Computed values

Crystal  Symmetry  System  measured  Theory  Remark  Result
RuCo₃Ag  #160  at 8 GPa  -  LDA  -  density of states within about 0.2 eV of the Fermi level 1.224 states/eV per atom; spin polarisation near the Fermi level -32.54 %; largest spin moment on one atom 1.633 μB
SrPbSSe  #160  -  -  r²SCAN  -  bulk modulus 51 GPa
MnPt₄CoNi₃  #44  (001) in-plane biaxial strain of +2%  -  r²SCAN  -  net magnetic moment 1.03 μB per atom
cotunnite hafnium dioxide  #62  -  HfO2 (monoclinic, P21/c): smallest direct gap 5.61 eV (powder, 300 K, diffuse reflectance)  WC  -  calculated smallest direct gap 3.368 eV
Ca2Ga2O5  Ima2  +1% biaxial strain in the (001) plane  -  r²SCAN  -  lattice constant a 14.77 Å; lattice constant b 5.645 Å; lattice constant c 5.328 Å; density 4.480 g/cm³; mean distance to the nearest neighbour 1.988 Å; shortest distance from Ca to its first shell of neighbours 2.336 Å
Rb₂ZrClBr₅  #107  -  -  LAK  -  onset of strong absorption (10 per μm) 3.641 eV; reflectance at 589 nm 10.32 %; refractive index at 589 nm 1.946; extinction coefficient at 589 nm 0.000; refractive index at 193 nm 2.010; extinction coefficient at 193 nm 0.701
K₂CdCl₄  #12  -  -  MACE-MPA-0 (machine-learned potential)  -  volume 28.8 Å³ per atom
Mo₅Ga₂C₃  #166  -  -  GGA-PBEsol  -  formation energy -0.14 eV per atom
Na₄UO₅  #87  +0.75% [001] uniaxial strain  -  r²SCAN  -  energy relative to the unstrained cell 0.339 meV/atom; uniaxial stress, positive in tension 1.104 GPa
double perovskite barium yttrium niobate  -  (001) in-plane biaxial strain of +2.4%  -  LDA  doubtful  mean electron effective mass 0.67 electron masses
Sn₂Mg₂SeTe₃  #166  -  -  PET-OMAD-S (machine-learned potential)  -  volume 26.9 Å³ per atom
H₈As₂ClF  #216  -  -  PET-MAD-S 1.6+D3(BJ) (machine-learned potential)  without LO-TO splitting  highest zone-center phonon frequency 2233 cm⁻¹